First-principles data

When Zr2GeO6 [P321] is calculated with r2SCAN, the bulk elastic modulus is 199 GPa.
When monoclinic HfLu2CaSe6 [C2/m] is calculated with r2SCAN, the bulk elastic modulus is 39 GPa.
We ran r2SCAN+rVV10 on D022 tantalum trialuminide and found that its bulk elastic modulus is 145 GPa.
We ran r2SCAN on monoclinic ZrTeO5 [C2/c] and found that its bulk elastic modulus is 204 GPa.
When rhombohedral SnBi2S4 [R-3m] is calculated with r2SCAN, the bulk elastic modulus is 26 GPa.
We ran r2SCAN+rVV10 on KNaAgSbS4 [I-4] and found that its bulk elastic modulus is 30 GPa.
We ran PBEsol on cubic hafnium(IV) nitride and found that its bulk elastic modulus is 252 GPa. In experiments on Hf3N4 (I-43d), the bulk modulus is 227 GPa (powder, compression measurements).
We ran r2SCAN on monoclinic Ac2La6O10NF [P2/m] and found that its bulk elastic modulus is 112 GPa.
When orthorhombic Ir3Ni2W3 [Amm2] is calculated with r2SCAN, the bulk elastic modulus is 329 GPa.
We ran r2SCAN on tetragonal Al5Co2Zr [I4/mmm] and found that its bulk elastic modulus is 132 GPa.
When orthorhombic Nb2Ba2TeO10 [Pbca] is calculated with r2SCAN, the bulk elastic modulus is 82 GPa.
When monoclinic SnN4O12 [P21/c] is calculated with r2SCAN+rVV10, the bulk elastic modulus is 14 GPa.
We ran r2SCAN on scheelite-type barium molybdate [I41/a] and found that its bulk elastic modulus is 63 GPa. Experimentally, it has a bulk modulus of 56 GPa (scheelite, high-pressure synchrotron powder X-ray diffraction).
We ran PBEsol on A15 V3Sb and found that its bulk elastic modulus is 191 GPa.
When tetragonal Al2Rh4CsSi2 [P4/mmm] is calculated with r2SCAN, the bulk elastic modulus is 63 GPa.
We ran r2SCAN on hexagonal InAg3 [P63/mmc] and found that its bulk elastic modulus is 92 GPa.
We ran r2SCAN on triclinic MoY6LaSi8O28 [P1] and found that its bulk elastic modulus is 116 GPa.
When rhombohedral TaZr2LiC2O2 [R-3m] is calculated with PBEsol, the bulk elastic modulus is 167 GPa.
We ran r2SCAN on millerite (nickel(II) sulfide) [R3m] (no spin) and found that its bulk elastic modulus is 132 GPa. When NiS (R3m) is measured, the bulk modulus is 111 GPa (single crystal, single-crystal X-ray diffraction to 34.7 GPa).
We ran r2SCAN+rVV10 on Hg3Zn3Se4S2 [C2] and found that its bulk elastic modulus is 46 GPa.
We ran r2SCAN on triclinic Re2Mo4SrSe8 [P-1] and found that its bulk elastic modulus is 65 GPa.
We ran r2SCAN on V5O4 [C2/m] and found that its bulk elastic modulus is 172 GPa.
When triclinic Na5LiC6O12 [P1] is calculated with r2SCAN+rVV10, the bulk elastic modulus is 42 GPa.
We ran r2SCAN+U on cobalt aluminate spinel and found that its bulk elastic modulus is 211 GPa.